Calculated properties

DFT-r2SCAN gives the (112) surface of Mg3Ag4Sn (P4/mmm) a vacuum work function of 4.2 eV.

optB86b-vdW predicts that laitakarite (Bi4Se3) has a volume of 31 A^3/atom. When it is measured, the volume is 30.08 Å³/atom (diffraction).

DFT-r2SCAN gives monoclinic gallium sesquisulfide (remark: without LO-TO splitting) a highest phonon wavenumber at q = 0 (without LO–TO splitting) of 400 cm-1. When Ga2S3 (Cc) is measured, the highest zone-centre phonon is 411 cm⁻¹ (powder, infrared spectroscopy).

r²SCAN+rVV10 predicts that NaSr3NbO6 (R-3c) has a volume of 14 A^3/atom.

r²SCAN+rVV10 predicts that V_{I}⁰ in CaInI3 (Cmcm) (I-rich) has a defect formation enthalpy ΔH_f of 3.1 eV.

r²SCAN+rVV10 predicts that BaHf4Se8 (R-3m) has a volume of 29 A^3/atom.

DFT-r2SCAN gives NiOsSb4 (P2_1) an enthalpy of formation of -0.1 eV atom⁻¹.

r²SCAN+rVV10 predicts that In4As3Te (I-42m) has a B_0 of 46 GPa.